ordered Sn$_{0.25}$Ge$_{0.5}$Si$_{0.25}$Se$_{2}$ (space group P$\bar{4}$, no. 81) was studied in MS-PBEl (remark: doubtful: it relaxed to a cell whose proportions differ from the given one's by over 8%), where its energy at which optical absorption first reaches 10 per micrometre equals 2.486 eV, its R(589 nm) equals 25.32 %, its real refractive index (589 nm) equals 3.026, its extinction coefficient at 589 nm equals 0.008, its real refractive index (193 nm) equals 1.656 and its extinction coefficient at 193 nm equals 1.767.

Within r²SCAN, CaFe$_{2}$Si$_{2}$ (space group I4/mmm, no. 139) (at a pressure of 2 GPa) is found to have a lattice parameter along the a axis of 3.837 Å, a lattice parameter c of 10.43 Å, a theoretical density of 4.498 g cm⁻³, an average nearest-neighbor distance ⟨d$_{NN}$⟩ of 2.482 Å and an average distance from the Si site to its 4 nearest neighbors of 2.358 Å. As measured, CaFe2Si2 (I4/mmm) at ambient pressure has a = 3.939 Å (powder X-ray diffraction).

Within PET-OMAD-S (machine-learned potential), TiNbW2Al12 (space group Pmmm) is found to have a ΔE$_{f}$ of -0.3 eV per atom.

YPt2Al (space group P63/mmc) was studied in GGA-PBEsol, where its C$_{33}$ equals 201.0 GPa, its C$_{44}$ equals 60.52 GPa, its ν (Hill average) equals 0.335, its polycrystalline longitudinal sound velocity equals 4.306 km/s, its polycrystalline shear wave velocity equals 2.146 km/s and its Debye temperature (elastic) equals 272.3 K.

MnRh$_{2}$Ga$_{4}$ (space group P4/mmm, no. 123) was studied in DFT-LDA, where its mean density of states in a window of roughly ±0.4 eV centred on E$_{F}$ equals 0.541 states/eV per atom and its maximum local spin moment equals 2.071 Bohr magnetons.

Within r²SCAN, Ba$_{2}$UMnO$_{6}$ (space group Fm$\bar{3}$m, no. 225) (remark: doubtful: the cell is unstable against strain in DFT) is found to have a G$_{VRH}$ of 55.50 GPa, a Young's modulus E in the Hill approximation of 143.7 GPa, a C$_{11}$ of 182.9 GPa, a C$_{12}$ of 83.47 GPa, a C$_{44}$ of 59.73 GPa and a ν (Hill average) of 0.295.

Within OFR2, Nb3TeSe (space group Cmcm) is found to have a calculated energy band gap of 0.0 eV.

Within r2SCAN+D3(BJ), ordered In$_{0.5}$Ga$_{0.5}$S$_{0.25}$Se$_{0.75}$ (space group Pm, no. 6) is found to have a mean atomic volume of 26 Å³ per atom.

Within r2SCAN+rVV10, FeWS2Se2 (space group C2/m) (on the lattice of SnWS2Se2) (remark: doubtful) is found to have a spin polarization around the Fermi energy of -22.42 %.

Within HSE, SnGe$_{2}$C$_{3}$Si$_{2}$ (space group P1, no. 1) (-2.4% (001) biaxial strain) is found to have a calculated energy band gap of 0.5 eV.

Within r²SCAN, NaMoW$_{2}$Se$_{3}$ (space group P2$_{1}$/m, no. 11) is found to have a ΔE$_{f}$ of -0.6 eV per atom.

Sn2WMoSe8 (space group P3m1) (+4.5% shear strain between [0001] and [1-100]) was studied in rev-vdW-DF2, where its mean density of states in a window of roughly ±0.4 eV centred on E$_{F}$ equals 0.293 states/eV per atom, its E(ε) − E(0) equals 1.159 meV atom⁻¹ and its shear stress equals 0.339 GPa.